DFT (r2SCAN) run on Ti3PtC2 in P63/mmc, neutral native C interstitial, 48-atom simulation cell finished: density of states within about 0.4 eV of the Fermi energy = 0.479 states/eV per atom
DFT (r2SCAN) run on CsRbTe in P4/nmm finished: a = 6.191 angstrom, cell length c = 8.771 angstrom, crystal density = 3.418 g/cm³, mean distance to the closest neighbouring atom = 3.771 angstrom, Te–neighbour distance averaged over the 8 closest atoms = 3.795 angstrom
hybrid DFT (HSE06) run on CsZnBr3 in C2/m, (001) surface, 5.8 Å film finished: E_surf = 0.04 J/m^2
mBEEF run on TaCu2Co3Al3 in Amm2 (remark: doubtful: it includes the strain energy of another functional's geometry) finished: enthalpy of mixing ΔH_mix from the P-62m end members CuCoAl and TaCoAl = 26.17 meV per atom
HISS run on Zn5S4Te in I-4, (100) surface, 8.7 Å film finished: electron affinity = 3.47 eV
hybrid DFT (HSE06) run on YSc3In2N6 in P2/m, neutral N vacancy (next to 4 In and 2 Sc), 24-atom cell, from the pure elements (remark: doubtful: it includes the strain energy of another functional's geometry) finished: formation enthalpy = 2.07 eV
TM run on HgZnSTe in P63mc, Se substituting for Te, 1 in 8 (remark: doubtful: it includes the strain energy of another functional's geometry) finished: substitution energy E_sub = -0.35 eV
HISS run on MgAu6 in P4/mmm, neutral missing Au atom (12-fold site), 28-atom simulation cell finished: density of states within about 0.4 eV of the Fermi energy = 0.238 states/eV per atom
hybrid DFT (HSE06) run on ZrSnSe4 in I-4 finished: calculated widest band gap in the vicinity of the Fermi level = 1.712 eV, calculated E_gap (HOMO-LUMO) = 1.712 eV
DFT (r2SCAN) run on Cu2Sn2As2PSb in P1 finished: As–neighbour distance averaged over the 2 closest atoms = 2.369 angstrom
hybrid DFT (HSE06) run on Ti2V2GaS8 in Imm2, substitutional Zr on the Ti site, 1 out of 4 finished: density of states within about 0.4 eV of the Fermi energy = 0.029 states/eV per atom, electron spin polarization in an energy window around EF = 87.50 %
hybrid DFT (HSE06) run on Pd2Pt3Te in C2/m (remark: doubtful: the average over energy may be far from the value at the Fermi level itself, and can even change the other way) finished: density of states within about 0.4 eV of the Fermi energy = 0.541 states/eV per atom
hybrid DFT (HSE06) run on SnHf2MoS8 in C2/m, neutral antisite Sn on the Hf sublattice, 24-atom supercell, referenced to the pure elements (remark: doubtful: it includes the strain energy of another functional's geometry) finished: formation enthalpy = 4.08 eV
optB88-vdW run on Ag2GeTe3(0 1 0) surface in Imm2, film thickness 13.1 Å (remark: doubtful) finished: workfunction = 4.97 eV
DFT (r2SCAN) run on CsCuBr3 in C2221 finished: a = 7.701 angstrom, unit-cell edge length b = 12.82 angstrom, cell length c = 12.73 angstrom [measured: a = 7.666, b = 12.776, c = 12.653 Å (diffraction, on the paper's own axes)]
hybrid DFT (HSE06) run on AlSeO4F in P-1, neutral missing F atom, 28-atom simulation cell (remark: doubtful: the cell, or its vacuum, may be too small for this result) finished: largest displacement magnitude among host-lattice atoms = 0.589 angstrom
DFT (r2SCAN) run on Nb14PtSn in Cmmm, neutral missing Nb atom (site 3 of 6), 32-atom simulation cell finished: density of states within about 0.4 eV of the Fermi energy = 1.016 states/eV per atom
DFT (LDA) run on In3SbTe2 in Immm (remark: doubtful: it includes the strain energy of another functional's geometry) finished: formation energy from the elements = -0.24 eV per atom
DFT (r2SCAN) run on Co4PtNi(1 1 0) surface in Pmm2, film thickness 4.1 Å finished: calculated VBM–CBM gap = 0.00 eV
hybrid DFT (HSE06) run on MgPbSnSe3 in P3m1 finished: a = 4.163 angstrom, cell length c = 10.30 angstrom, crystal density = 6.302 g/cm³, mean distance to the closest neighbouring atom = 2.906 angstrom, shortest interatomic distance d_min = 2.798 angstrom
WC run on Pd2NiF8(1 0 0) surface in C2/m, film thickness 8.9 Å (remark: not the ground state; doubtful) finished: magnetization M = 0.16 Bohr magnetons per atom
DFT (PBEsol) run on Nb3Ru in Pm-3n, substitutional Ta on the Nb site, 1 out of 24 finished: density of states within about 0.4 eV of the Fermi energy = 0.760 states/eV per atom
DFT (LDA) run on Ag2Cu5 in R-3m (remark: doubtful: it includes the strain energy of another functional's geometry) finished: formation energy from the elements = 0.11 eV per atom
MACE-MPA-0 (machine-learned potential) run on AuAl in P4/nmm, neutral missing Au atom, Al-rich case, periodic cell with 32 atoms finished: formation enthalpy = 0.55 eV